* HfZrPtAl (F-43m): DFT (PBE) volume 18.2 Å³/atom
* 1T-hafnium disulphide (P-3m1): PBE+D3(BJ) wavenumber of the lowest-lying optical phonon at the Brillouin zone centre (negative if imaginary) 152.0 cm^-1, average electronic part of the relative permittivity 9.033, static refractive index n(0) averaged over directions 3.006; vs experiment: electronic permittivity = 6.2 (CdI2 type, in the basal plane, 298 K, infrared reflectance), refractive index = 2.49
* trigonal iridium ditelluride (IrTe<sub>2</sub>) (P-3m1): DFT-LDA Fermi-level density of states 0.570 states/eV per atom, average Fermi velocity 6.050 10⁵ m/s
* rock salt indium(III) nitride, keeping the ScN lattice: DFT-LDA calculated lowest direct bandgap 2.387 eV; vs experiment: unstrained InN (wurtzite, P63mc): band gap = 0.7 eV (298 K, approximate)
* monoclinic AlN<sub>5</sub>Sc<sub>4</sub> (C2/m): DFT (PBE) Θ<sub>D</sub> (elastic) 879.4 K
* NaGdO2 (I41/amd), +1% biaxial strain in the (001) plane: PET-OMat-S (machine-learned potential) (remark: without LO-TO splitting) highest phonon wavenumber at q = 0 (without LO–TO splitting) 395 cm^-1
* orthorhombic GaInN<sub>2</sub> (Pmc2<sub>1</sub>), -1.5% [001] uniaxial strain: HSE06@PBE calculated lowest direct bandgap 1.484 eV; vs experiment: In0.5Ga0.5N (alloy, wurtzite, P63mc): band gap = 1.75 eV (film, 295 K, optical absorption)
* MoTi3Ge4 (R3), on the lattice of MoMn3Ge4: DFT (PBE) density of states within about 0.2 eV of the Fermi energy 0.648 states/eV per atom